Computed values

r2SCAN+rVV10 gives AlOBr in Iba2, no. 45 a highest zone-centre vibrational wavenumber excluding the longitudinal-optical (LO) shift of 758 cm⁻¹, a dominant Raman peak position (120–400 cm⁻¹ window) of 168 cm⁻¹, a differential Raman cross-section per unit volume of the most intense peak between 120 and 400 cm⁻¹ of 146.0 10⁻⁹ per cm and steradian, a total Raman efficiency S_tot in the 120–400 cm⁻¹ window without LO lines of 171.5 10⁻⁹ per cm and steradian and a Raman area ratio A_peak/A_total (strongest peak within 120–400 cm⁻¹ over full spectrum) of 55 %.
r2SCAN predicts that zircon-type YAsO₄ in I4₁/amd, no. 141 has a highest zone-centre vibrational wavenumber excluding the longitudinal-optical (LO) shift of 887 cm⁻¹, a dominant Raman peak position (700–1400 cm⁻¹ window) of 887 cm⁻¹, a differential Raman cross-section per unit volume of the most intense peak between 700 and 1400 cm⁻¹ of 182.2 10⁻⁹ per cm and steradian, a total Raman efficiency S_tot in the 700–1400 cm⁻¹ window without LO lines of 314.4 10⁻⁹ per cm and steradian and a Raman area ratio A_peak/A_total (strongest peak within 700–1400 cm⁻¹ over full spectrum) of 39 %. Experimentally, it has a highest zone-centre phonon of 896 cm⁻¹ (Raman).